Calculated properties

Sn4Fe7 (P-6m2, hexagonal); PET-OMat-S (machine-learned potential); lowest optical phonon frequency at Γ (imaginary shown as negative) -91.41 1/cm
GeHf5N8 (I-4, tetragonal); mBJ; electron band mass 0.87 m0
hcp Cu (P6_3/mmc, hexagonal), +2.4% (11-20) biaxial strain; PET-OMat-S (machine-learned potential); lowest optical phonon frequency at Γ (imaginary shown as negative) 80.85 1/cm
Sr3O2S (P-3m1, trigonal); r²SCAN; theoretical VBM–CBM gap 2.6 eV
ordered Sn0.4Si0.6 (Cm, monoclinic); PBE0@PBE; theoretical minimum direct band gap 1.503 eV
Sn2Ge2SSe3 (R-3m), +2.4% biaxial strain in the (0001) plane, other dimensions held; LDA; strain-induced change in total energy 10.83 meV/atom; avg. in-plane stress (+ = tension) 3.165 GPa
cubic perovskite SnPbO3; WC; theoretical minimum direct band gap 1.934 eV [experiment: SnPbO3 (Fd-3m): band gap = 2.8 eV (powder, UV-vis diffuse reflectance)]
GaSc3N (Pm-3m, cubic); GGA-PBE; atomic volume 17 Å³/atom
Pb4C3Ge (P-4m2), -1% biaxial strain in the (001) plane; r²SCAN; atomic volume 22 Å³/atom
MoS2, freestanding sheet; HSE; CBM depth below vacuum 4.1 eV
Li2TeO3 (C2/c, monoclinic), -1.2% (001) biaxial strain; PBE+D3(BJ); electron band mass 1.48 m0
ordered Sn0.75Si0.25 (R3m, rhombohedral); GGA-PBE; cell parameter a 4.491 angstrom; length of lattice vector c 22.13 angstrom; density ρ 4.952 g/cm³; mean NN distance 2.693 angstrom
Al4As3Sb (R3m), +2% biaxial strain in the (0001) plane; PET-OMAD-S (machine-learned potential); lowest optical phonon frequency at Γ (imaginary shown as negative) 48.18 1/cm
Bi2MnTe4, freestanding sheet, strained +1.5% along both in-plane axes; WC; total magnetic moment per atom 0.7 Bohr magnetons per atom
NbZr3O8 (P-4m2), -3% biaxial strain in the (001) plane, other dimensions held; PET-OMAD-S (machine-learned potential); strain-induced change in total energy 39.23 meV/atom; avg. in-plane stress (+ = tension) -19.90 GPa
ordered W0.5Mo0.5Co3 (P-6m2, hexagonal), +1.6% (11-20) biaxial strain; PET-OMat-S (machine-learned potential); atomic volume 12 Å³/atom
Hf2N (P4_2/mnm, tetragonal); GGA-PBEsol; atomic volume 15 Å³/atom
VTiBa2S6 (P-3m1, trigonal), +2.25% biaxial strain in (0001), no Poisson relaxation; GGA-PBEsol (remark: doubtful); electronic DOS in a window of about ±0.2 eV centered on the Fermi energy 0.353 states/eV per atom; strain-induced change in total energy 7.384 meV/atom
HgCdMgTe3 (P3m1, trigonal); r²SCAN (remark: without LO-TO splitting); highest-frequency Γ mode without LO–TO splitting 254 1/cm
Mn2CoNi (Pmmm), +2% biaxial strain in the (001) plane; r²SCAN; total magnetic moment per atom 0.3 Bohr magnetons per atom
CsCl-type FeV, -1.5% (001) biaxial strain; GGA-PBEsol; total magnetic moment per atom 0.4 Bohr magnetons per atom [experiment: unstrained FeV (Pm-3m): saturation moment per atom = 0.41 μB (saturation magnetisation)]
Pd (Fm-3m); LDA; atomic volume 14 Å³/atom [experiment: volume = 14.71 Å³/atom (diffraction)]
PbAs2O6 (P-31m, trigonal); GGA-PBEsol (remark: without LO-TO splitting); highest-frequency Γ mode without LO–TO splitting 713 1/cm
Al5InAs3P3 (P1), +2.4% uniaxial strain along [100]; PBE0@PBE; theoretical VBM–CBM gap 2.7 eV